Computed values

PBEsol gives the Y-Ag-Al compound YAgAl (Pnma) a cell volume per atom of 20.8 Å^3/atom.
r2SCAN gives Sc4GeSe3 (Cmmm) a cell volume per atom of 20.6 Å^3/atom.
PBEsol gives SrLu2HfO6 (strontium lutetium hafnium oxide) (R-3) a K0 of 125 GPa.
HSE06 gives the W-Co compound WCo (Pmma) a cell volume per atom of 12.7 Å^3/atom.
LDA predicts that SrSbAsO6 (P-31m) has a formation energy from the elements of -2.09 eV atom⁻¹.
PET-OMat-S (machine-learned potential) gives La6In2N (lanthanum indium nitride) (Fm-3m) a lowest Γ-point phonon frequency excluding acoustic modes (imaginary reported as negative) of 31.72 cm⁻¹.
r2SCAN gives InCdCu2Ag2Sc2 (P-4m2) a formation energy from the elements of -0.27 eV atom⁻¹.
r2SCAN+D3(BJ) gives C2H18CdN2O12S2 (P-1) (-0.8% biaxial strain in the (001) plane) (remark: doubtful: the cell isn't fully relaxed) a cell volume per atom of 8.7 Å^3/atom. As measured, unstrained C2H18CdN2O12S2 (P-1) has a volume of 9.09 Å³/atom (293 K, diffraction).
SCAN+rVV10 predicts that Mg2Zr2PdAuIn2 (P-4m2) has a formation energy from the elements of -0.55 eV atom⁻¹.
LDA gives CoPdAs (cobalt palladium arsenide) (F-43m) (remark: without LO-TO splitting) a highest phonon wavenumber at q = 0 (without LO–TO splitting) of 251 cm⁻¹.
rev-vdW-DF2 predicts that PO2 (P21/c) has a cell volume per atom of 12.8 Å^3/atom.
SevenNet-l3i5 (machine-learned potential) gives the Ti-Co compound TiCo2 (I41/amd) a formation energy from the elements of -0.35 eV atom⁻¹.
PBEsol+DMFT gives the Co-Ag compound Co6Ag (C2/m) (on the lattice of Co6Cu) a largest long-lived d-shell local moment in the paramagnetic state of 0.838 Bohr magnetons, a largest unscreened (instantaneous) d-shell local moment of 1.619 Bohr magnetons and a quasiparticle mass enhancement 1/Z of 2.238.
GAM gives Pt5GeP (P4/mmm) (on the lattice of Pt5SnP) an electronic density of states near the Fermi level (within about 0.2 eV) of 0.440 states/eV per atom.
PBEsol gives the Mg-Pd-Cd compound Mg3Pd4Cd2 (P-3m1) a computed energy band gap of 0.00 eV.
PBEsol gives Li4Pb2S5O (Cm) an average electron effective mass of 0.23 mₑ.
HSE06 predicts that Sn4SiCGe4 (P1) (+1% biaxial strain in the (001) plane, other dimensions held) has a computed direct band gap of 0.223 eV.
HSE06 predicts that Mg4Ca4Si3Ge (I4mm) has a computed energy band gap of 0.50 eV.
HSE06 gives Ge2Si3 (Imma) a computed direct band gap of 0.994 eV.
HSE06+D3(BJ) predicts that LaNaCs2Br2Cl4 (I4/mmm) has a computed energy band gap of 6.11 eV.
PBEsol gives MnFe5CoGe (manganese iron cobalt germanide) (Cm) an electronic density of states near the Fermi level (within about 0.4 eV) of 1.033 states/eV per atom, a spin polarization around the Fermi energy of 6.11 %, a maximum local spin moment of 2.395 Bohr magnetons and a configurational energy (Pm ordering taken as zero) of 4.578 meV atom⁻¹.
PBEsol gives the Cd-Pt-Al compound CdPt2Al (P4/mmm) (on the lattice of MgPt2Al) an electronic density of states near the Fermi level (within about 0.2 eV) of 0.359 states/eV per atom, an avg. Fermi velocity vF of 6.682 10⁵ m/s, a shear modulus (VRH average) of 60.64 GPa, a Young's modulus (Voigt–Reuss–Hill average) of 166.6 GPa, an elastic constant C11 of 268.5 GPa and an elastic constant C12 of 188.2 GPa.
r2SCAN predicts that the Nb-Al-Ga compound Nb6AlGa (Pm-3) (on the lattice of Nb6AlSn) has an electronic density of states near the Fermi level (within about 0.2 eV) of 1.426 states/eV per atom.
r2SCAN gives β-chromium heminitride (+2% uniaxial strain along [1-100]) an electronic density of states near the Fermi level (within about 0.2 eV) of 0.989 states/eV per atom, a strain energy of 3.744 meV atom⁻¹ and a uniaxial stress σ (positive in tension) of 6.727 GPa.